First-principles data

We ran r²SCAN on tetragonal GaVO4 in I-4, No. 82 and found that its ΔHf is -2.29 eV per atom.

We ran GGA-PBE on UIr3B2 in P6/mmm and found that its ΔHf is -0.50 eV per atom.

When hexagonal Ta3Cr3BeP2 in P-62m, No. 189 is calculated with r²SCAN, the ΔHf is -0.49 eV per atom.

We ran r2SCAN+rVV10 on monoclinic TiSiAs in C2/m, No. 12 and found that its ΔHf is -0.52 eV per atom.

We ran GGA-PBE on orthorhombic LaRhBi in Pnma, No. 62 and found that its ΔHf is -0.76 eV per atom.

We ran r²SCAN on orthorhombic LiNiSbO4 in Imma, No. 74 and found that its ΔHf is -1.65 eV per atom.

When double perovskite Ca2FeWO6 in P21/c is calculated with r2SCAN+U, the ΔHf is -2.68 eV per atom.

We ran r²SCAN on tetragonal Th3MnSb4N2 in P4/nmm, No. 129 and found that its ΔHf is -1.22 eV per atom.

We ran r²SCAN on monoclinic CuHg2GaO4 in P2/m, No. 10 and found that its ΔHf is -0.75 eV per atom.

We ran r²SCAN on ZrIrH7 in C2/m and found that its ΔHf is -0.29 eV per atom.

When orthorhombic SrI2 in Pbca, No. 61 is calculated with r²SCAN, the ΔHf is -1.95 eV per atom. Experiment gives it a formation enthalpy of -562 kJ/mol (quoted from a thermochemical compilation).

When tetragonal LiRuRhSb in P4/nmm, No. 129 (spin polarization neglected) is calculated with r²SCAN, the ΔHf is -0.42 eV per atom.

We ran r2SCAN+rVV10 on cubic Li2MgSn in F-43m, No. 216 and found that its ΔHf is -0.40 eV per atom.

We ran r²SCAN on rhombohedral LiVF3 in R3c, No. 161 and found that its ΔHf is -3.07 eV per atom.

When orthorhombic RbKFe2O4 in C222_1, No. 20 is calculated with r²SCAN, the ΔHf is -1.79 eV per atom.

We ran GGA-PBE on orthorhombic GdFe4Ga2Al6 in Immm, No. 71 and found that its ΔHf is -0.39 eV per atom.

We ran r2SCAN+D4 on tetragonal LiRhH8 in I-4, No. 82 and found that its ΔHf is -0.02 eV per atom.

When orthorhombic Ra2ZrTiO6 in Amm2, No. 38 is calculated with r2SCANh, the ΔHf is -3.43 eV per atom.

We ran r2SCAN+D4 on monoclinic BiHgO2Br in C2/c, No. 15 and found that its ΔHf is -0.93 eV per atom.

We ran r²SCAN on rhombohedral AgScSe2 in R-3m, No. 166 and found that its ΔHf is -1.22 eV per atom.

When hexagonal NaMn6Ge6 in P6/mmm, No. 191 is calculated with GGA-PBE, the ΔHf is -0.10 eV per atom.

When hexagonal Ho6Rh2Au in P-6, No. 174 is calculated with r²SCAN, the ΔHf is -0.66 eV per atom.

When tetragonal CsAlGe3O8 in P4_2/m, No. 84 is calculated with r2SCAN+rVV10, the ΔHf is -2.19 eV per atom.

When tetragonal BeMnO2 in P-4m2, No. 115 is calculated with r2SCAN+U+rVV10, the ΔHf is -2.36 eV per atom.